Computed values

Crystal, Space group, Case, Method, Remark, Highest spin magnetic moment among all atomic sites [Bohr magnetons], expt.
monoclinic AlVO3, C2/m, -, WC, -, 1.626, -
monoclinic Na2NiPbO4, P2/m, -, PBEsol, -, 1.548, -
NiZnGeO4, Cmcm, -, LDA, not the ground state, 1.567, -
tetragonal Cu6MnWSe8, P-4m2, -, vdW-DF2, -, 2.940, -
RbMgCrBr6, P312, -, HISS, -, 3.057, -
delafossite CuGaO2, R-3m, "Nb substituting for Ga, 14.3% Nb", MS1, "doubtful: differences from other cells or methods may come from unequal k-meshes, smearings or other settings", 1.313, -
delafossite YCuO2, R-3m, "Ti substituting for Y, 1 in 7", r2SCAN+D3(BJ), "doubtful: the run may have ended in a false, metastable or unconverged electronic or spin state", 0.725, -
Ho2CF2, -, "(11-20)-oriented slab, about 7 Å thick, with Y for the outermost Ho", PBEsol, -, 3.743, -
(100)-oriented orthorhombic H2MnOCl2 surface, Pnma, 8.9 Å film, HSE12, -, 4.612, -
monoclinic LiH3NI, P21, "neutral V_H (site 1 of 3), 24-atom cell", r2SCAN+D3(BJ), "doubtful: differences from other cells or methods may come from unequal k-meshes, smearings or other settings", 0.313, -
(001)-oriented triclinic Cu3Nb2O8 surface, P-1, 17.3 Å film, r2SCAN+D3(BJ), not the ground state, 0.682, -
(010)-oriented orthorhombic SrCuCo2F8 surface, Cmmm, 10.8 Å film, LDA (VWN), -, 2.659, -
Fe2Pd8Ag, C2/m, "(100) surface, 19.8 Å film", HSE12, doubtful: the result may have an error that comes from the set-up or the analysis, 3.890, -
MnNi2S6, C2/m, "sheet, 2 layers", HISS, -, 3.459, -
tetragonal AmOCl, P4/nmm, -, PBEsol+U, -, 5.339, -
Cs2InCrI3Cl3, Fmm2, -, HSE06, -, 3.025, -
LiNbO3-type MgTiO3, R3c, "W_Ti, 1 in 8", PBEsol, doubtful: two programs disagree under PBEsol, 0.912, -
(11-20)-oriented trigonal CoSb2O6 surface, P-31m, 10.4 Å film, HLE16, not the ground state, 2.648, -
MnAlF5, Cmcm, -, r2SCAN+rVV10, -, 4.361, "MnAlF5 (phase not stated): ordered moment 4.05 μB (for Mn, 1.2 K)"
CoS2, Pa-3, "(001) surface, 5.4 Å film", HSEsol, -, 0.983, -
monoclinic BaMg2Sb2, C2/c, "Te_Sb, 1 in 16", GAM, -, 0.019, -
Rb2NaMnH6, P-3m1, "(11-20) surface, 11.9 Å film", HSE06, doubtful: two programs disagree under PBEsol, 1.769, -
TlCoF6, R-3, -, r²SCAN, -, 3.192, -
tetragonal USbTe, P4/nmm, -, HSE06, -, 2.722, "ordered moment 1.93 μB (tetragonal P4/nmm, single crystal, for U, magnetization)"